Computed values

| formula | space group | case | theory | remark | result | observed |
|---|---|---|---|---|---|---|
| Cu3Au-type TaIr₃ | - | under 4 GPa | DFT-LDA | - | lowest optical phonon frequency at Γ (imaginary shown as negative) 135.6 cm-1 | - |
| Ag3 Al1 | Cmmm | with the lattice vectors of Zn₃Al | r2SCAN meta-GGA | - | density of electronic states g(E) within roughly 0.2 eV on either side of the Fermi level 0.241 states/eV per atom; Drude ħω_p (rms average over x, y and z) 8.121 eV; direction-averaged resistivity scaling figure of merit (ρ0λ) 9.505 10⁻¹⁶ Ω m² | - |
| O4 Ti1 Zr1 | C2 | (001)-plane biaxial strain: -1.5% | DFT (PBEsol) | - | theoretical minimum direct band gap 2.803 eV | unstrained O4 Ti1 Zr1 (alloy, Pbcn): band gap 3.65 eV (diffuse reflectance at room temperature) |
| Li6PO5F | F-43m | - | BLYP | doubtful | hole effective mass mh* harmonically averaged over directions 4.338 m0 | - |
| S3 Sn2 Te3 Zr1 | P3m1 | - | rVV10 | - | density of electronic states g(E) within roughly 0.2 eV on either side of the Fermi level 0.362 states/eV per atom; shear modulus (VRH average) 12.52 GPa; E_VRH 32.99 GPa; elastic stiffness coefficient c11 66.28 GPa; elastic stiffness coefficient c12 23.64 GPa; elastic stiffness coefficient c13 17.93 GPa | - |
| Be1 Se2 Zn1 | P4̄m2 | under uniaxial strain of -1% in the [001] direction | DFT (PBEsol) | - | volume per atom 19.4 Å^3/atom | - |
| Cr3 Fe1 V4 | C2 | - | DFT (PBEsol) | - | ΔHf -0.13 eV per atom | - |
| TlAuI2 | C2/m | - | r2SCAN meta-GGA | - | CBM effective mass 0.52 m0 | - |